{"formula": "Na2CuSbS3", "sg": "P21/c", "experimental value": "band gap = 1.8 eV (monoclinic Na2CuSbS3 type, powder, diffuse reflectance spectroscopy)", "xc": "HSE06", "theoretical bandgap energy [eV]": 2.1}
{"formula": "La3PtGa3", "sg": "C2/m", "xc": "r²SCAN", "theoretical bandgap energy [eV]": 0.0}
{"formula": "Ba2InWO6", "sg": "I4/mmm", "xc": "r²SCAN+U", "theoretical bandgap energy [eV]": 1.5}
{"formula": "CaY2VO6", "sg": "P1", "xc": "HSE06", "theoretical bandgap energy [eV]": 3.1}
{"formula": "CsCdGaF6", "sg": "Imma", "xc": "HSE06", "theoretical bandgap energy [eV]": 6.2}
{"formula": "Y6RuO12", "sg": "R-3", "xc": "HSE06", "theoretical bandgap energy [eV]": 1.1}
{"formula": "K2Dy2PaS6", "sg": "C2/m", "xc": "HSE06", "remark": "4f levels left out", "theoretical bandgap energy [eV]": 1.9}
{"formula": "NaDyS2", "sg": "R-3m", "xc": "HSE06", "remark": "4f levels left out", "theoretical bandgap energy [eV]": 3.2}
{"formula": "RbCo2ScCl8", "sg": "C2/m", "xc": "HSE06", "theoretical bandgap energy [eV]": 4.2}
{"formula": "KLi2Br3", "sg": "Immm", "xc": "HSE06", "theoretical bandgap energy [eV]": 5.5}
{"formula": "YInSe2", "sg": "R3m", "xc": "HSE06", "theoretical bandgap energy [eV]": 1.0}
{"formula": "CaSc5S6", "sg": "C2/m", "xc": "r²SCAN", "theoretical bandgap energy [eV]": 0.0}
{"formula": "C2H6NaO3PSe", "sg": "P21/c", "xc": "HSE06", "theoretical bandgap energy [eV]": 5.2}
{"formula": "K3PbCu2F9", "sg": "P-3m1", "xc": "HSE06", "theoretical bandgap energy [eV]": 2.7}
{"formula": "Li4ErY3Se8", "sg": "R-3m", "xc": "r²SCAN", "remark": "4f levels left out", "theoretical bandgap energy [eV]": 2.0}
{"formula": "Ga8Al3", "sg": "C2/m", "xc": "r²SCAN", "theoretical bandgap energy [eV]": 0.0}
{"formula": "Sr4ZnIr3O12", "sg": "P-1", "xc": "HSE06", "theoretical bandgap energy [eV]": 0.5}
{"formula": "BaCaPb", "sg": "Pnma", "xc": "HSE06", "theoretical bandgap energy [eV]": 0.6}
{"formula": "TiPtGa", "sg": "Cm", "xc": "r²SCAN", "theoretical bandgap energy [eV]": 0.4}
{"formula": "TlEu2Br6", "sg": "P-31m", "xc": "HSE06", "theoretical bandgap energy [eV]": 0.0}
{"formula": "coesite (silica)", "sg": "C2/c", "experimental value": "SiO2 (P3221): optical gap = 8.5 eV (the onset of absorption, not the exciton's peak, at 80 K, by optical absorption, on a single crystal)", "xc": "HSE06", "theoretical bandgap energy [eV]": 7.7}
{"formula": "Ca3Zn4Si2", "sg": "C2/m", "xc": "r²SCAN", "theoretical bandgap energy [eV]": 0.0}
{"formula": "Pr2CrO6", "sg": "C2/c", "xc": "HSE06", "remark": "4f levels left out", "theoretical bandgap energy [eV]": 3.1}
{"formula": "ilmenite-type manganese metastannate", "xc": "HSE06", "theoretical bandgap energy [eV]": 2.5}
{"formula": "CaNpVO6", "sg": "C2/c", "xc": "HSE06", "theoretical bandgap energy [eV]": 3.4}
{"formula": "ScTa4C4", "sg": "I4/m", "xc": "r²SCAN", "theoretical bandgap energy [eV]": 0.0}
{"formula": "Zr5Cd3", "sg": "P4/mmm", "xc": "r²SCAN", "theoretical bandgap energy [eV]": 0.0}
{"formula": "Ba4PdPt3", "sg": "Pmm2", "xc": "r²SCAN", "theoretical bandgap energy [eV]": 0.0}
{"formula": "Cs2CeTe3O12", "sg": "R-3m", "xc": "HSE06", "theoretical bandgap energy [eV]": 3.4}
{"formula": "Rb3Cr2Cl7", "sg": "I4/mmm", "xc": "HSE06", "theoretical bandgap energy [eV]": 0.0}
{"formula": "Y5Pt3", "sg": "P63/mcm", "xc": "r²SCAN", "theoretical bandgap energy [eV]": 0.0}
{"formula": "cryolite-type Na3CuF6", "sg": "P21/c", "xc": "HSE06", "theoretical bandgap energy [eV]": 4.3}